DFT results

compound  symmetry  functional  volume [Å^3/atom]  measured
HfZr<sub>2</sub>Ir<sub>2</sub>PdAl<sub>3</sub>  Amm2  r2SCAN  17.3  -
PtIn<sub>3</sub>  Pnma  r2SCAN  21.6  -
SrCoO<sub>3</sub>  Cmc2<sub>1</sub>  r2SCAN+U  11.4  SrCoO3 (Pm-3m): volume = 11.23 Å³/atom (diffraction)
ZnTeO<sub>3</sub>  Pnma  r2SCAN  13.9  ZnTeO3 (Pbca): volume = 14.46 Å³/atom (diffraction)
Zr<sub>3</sub>Cu<sub>3</sub>Al<sub>2</sub>  P6<sub>3</sub>/mcm  r2SCAN  16.7  -
Mn<sub>3</sub>V(PO<sub>4</sub>)<sub>4</sub>  Pm  r2SCAN+U  11.6  -
Cu<sub>3</sub>HfS<sub>4</sub>  Amm2  r2SCAN  17.9  -
CsPrCdTe<sub>3</sub>  Cmcm  r2SCAN+rVV10  38.7  volume = 38.59 Å³/atom (293 K, diffraction)
Sr<sub>3</sub>OsN<sub>3</sub>  P6<sub>3</sub>/m  r2SCAN  19.8  -
C6H12N2O5  C2/c  r2SCAN+rVV10  8.1  volume = 8.88 Å³/atom (294 K, diffraction)
TiFeSb  F-43m  r2SCAN  18.0  -
Cs<sub>2</sub>In<sub>3</sub>  I4/mmm  r2SCAN  40.8  Cs2In3 (I-4m2): volume = 39.42 Å³/atom (diffraction)
HfPt<sub>4</sub>Zn<sub>2</sub>Ga  P4/mmm  r2SCAN  15.4  -
Hf<sub>4</sub>PdPt<sub>3</sub>  Pm  r2SCAN  18.6  -
ThCoC2  Amm2  r2SCAN  13.1  -
YPt<sub>2</sub>O<sub>4</sub>  I4<sub>1</sub>/a  r2SCAN  12.0  -
Cr3Se4  P-3m1  r2SCAN+rVV10  19.8  -
Yb2SnNbO6  C2/m  r2SCAN  14.3  -
Fr<sub>2</sub>LiMoBr<sub>6</sub>  Fm-3m  r2SCAN+U+rVV10  31.4  -
Ba<sub>6</sub>As<sub>2</sub>PCl<sub>3</sub>  C2/m  r2SCAN+rVV10  35.5  -
Li<sub>3</sub>InAs<sub>2</sub>  Ibam  r2SCAN  20.0  -
MgIr<sub>4</sub>Zn<sub>2</sub>Ga  P4/mmm  r2SCAN  13.8  -
SrMo4O12  Im-3m  r2SCAN+U  13.3  -
Cs<sub>3</sub>KS<sub>4</sub>  Immm  r2SCAN+rVV10  36.7  -
Mg2Au3Ga  P-3m1  r2SCAN  17.2  -
C<sub>8</sub>H<sub>11</sub>N<sub>3</sub>O<sub>3</sub>S  P-1  r2SCAN+rVV10  9.6  -
Cs<sub>2</sub>LiTlBr<sub>5</sub>  Cmc2<sub>1</sub>  r2SCAN+rVV10  36.2  -
ScPd<sub>2</sub>Au  Pmmn  r2SCAN  16.5  -
Ag<sub>2</sub>SnSe<sub>3</sub>  Fdd2  r2SCAN+rVV10  26.3  -
Ca<sub>4</sub>MgNi<sub>3</sub>Si<sub>8</sub>O<sub>24</sub>  C2  r2SCAN+U  10.9  -
Ce<sub>4</sub>CI<sub>2</sub>Br<sub>3</sub>  C2/m  r2SCAN+U  31.9  -
TiCr3Ni12  P4/mmm  r2SCAN  11.1  -